Within DFT-PBEsol, CaFe2PAs [No. 107] (remark: doubtful: it includes the strain energy of another functional's geometry) is found to have a ΔE_f of -0.76 eV/atom.

Within DFT-r2SCAN, TiSiO4 [No. 12] is found to have a ΔE_f of -3.02 eV/atom.

Within SCAN, ordered Mg0.5Cd0.5GeAs2 [No. 82] is found to have a ΔE_f of -0.23 eV/atom.

HfZrCN [No. 123] was studied in DFT-PBE (remark: doubtful: it includes the strain energy of another functional's geometry), where its ΔE_f equals -1.50 eV/atom.

TiRuNiAl [P4mm] was studied in SevenNet-l3i5 (machine-learned potential), where its ΔE_f equals -0.64 eV/atom.

Within AM05, Cd2ZnSeTe2 [P3m1] (remark: doubtful: it includes the strain energy of another functional's geometry) is found to have a ΔE_f of -0.44 eV/atom.

Within DFT-r2SCAN, ordered HfSn0.5Ge0.5O4 [No. 71] (remark: doubtful: it includes the strain energy of another functional's geometry) is found to have a ΔE_f of -2.85 eV/atom.

Within DFT (LDA), CdHgIr2O6 [Amm2] (remark: doubtful: it includes the strain energy of another functional's geometry) is found to have a ΔE_f of -0.90 eV/atom.

Within DFT-PBE, a 2D sheet of ordered CrBr2.5Cl0.5 (remark: doubtful: it includes the strain energy of another functional's geometry) is found to have a ΔE_f of -0.96 eV/atom.

Within DFT-r2SCAN, Zr6VTe2 [P-62m] is found to have a ΔE_f of -0.50 eV/atom.

w-BN [No. 186] was studied in DFT-PBE (remark: doubtful: it includes the strain energy of another functional's geometry), where its ΔE_f equals -1.16 eV/atom. When BN (P63mc) is measured, the formation enthalpy is -263.2 kJ/mol (powder, 298.15 K, fluorine bomb calorimetry).

ordered LiSbSe0.5S1.5 [No. 6] was studied in DFT-PBE, where its ΔE_f equals -0.64 eV/atom.

ordered Sr0.5Ca0.5S0.5Te0.5 [No. 160] was studied in PET-OMAD-S (machine-learned potential), where its ΔE_f equals -1.91 eV/atom.

Ga3AsN2 [Cmc21] was studied in DFT-PBEsol, where its ΔE_f equals -0.34 eV/atom.

Hf3Ru3BiP2 [No. 174] was studied in DFT (LDA), where its ΔE_f equals -0.77 eV/atom.

orthorhombic TiNiSi [Pnma] was studied in PET-OMat-S (machine-learned potential), where its ΔE_f equals -0.82 eV/atom.